## Ru2IrO5 (space group Pmn2_1, #31)
r²SCAN results
mean atomic volume: 11.2 Å3/atom

## Sr8V8O23 (space group I4/mmm, #139)
r²SCAN results
mean atomic volume: 11.8 Å3/atom

## Sc2Nb3Mn9Al (space group Imma, #74)
GGA-PBEsol results
bulk elastic modulus: 210 GPa

## Hf2TiNbGa2 (space group P-3m1, #164)
r²SCAN results
crystallographic density Dx: 9.88 g/cm³
decomposition energy ΔEd (compound minus competing phases): 79 meV per atom
cohesion energy: 5.33 eV/atom
DOS at EF: 0.52 per eV per atom

## Ru3O8 (space group Cmmm, #65)
r²SCAN results
crystallographic density Dx: 5.68 g/cm³
decomposition energy ΔEd (compound minus competing phases): 59 meV per atom
cohesion energy: 4.71 eV/atom
DOS at EF: 0.42 per eV per atom

## CrTa17N9 (space group Cm, #8)
r²SCAN results
site magnetic moment (max.): 2.18 μ_B
magnetization: 0.00 T
magnitude of the spin polarization at the Fermi level: 0.00 %
lowest energy among non-FM spin configurations, referenced to FM: -34 meV per magnetic atom

## Fe5Si2S (space group R-3m, #166)
r²SCAN results
mean atomic volume: 12.3 Å3/atom

## CuInTe2 (copper indium ditelluride) (space group P-3m1, #164), spin polarization neglected
r2SCAN+rVV10 results
enthalpy of formation: -0.24 eV/atom
expt.: CuInTe2 (I-42d): formation enthalpy = -107.1 kJ/mol

## NiTh2SnF4 (space group R3m, #160)
HSE06 results
magnetic moment: 0.00 μB per atom

## Heusler Rh2MnGe
r²SCAN results
site magnetic moment (max.): 3.87 μ_B
magnetization: 1.06 T
magnitude of the spin polarization at the Fermi level: 83 %
lowest energy among non-FM spin configurations, referenced to FM: 145 meV per magnetic atom
expt.: net moment = 1.16 μB/atom

## MgAs2O6 (space group P-31m, #162)
r2SCAN+U results
shear modulus G: 90.8 GPa
Young modulus: 227 GPa

## zinc-blende cadmium(II) selenide (space group F-43m, #216), reaction: release_Se
the RPA on a reaction (on r2SCAN's orbitals) results
ΔE (RPA) for Se(s) loss: 1.45 eV per Se atom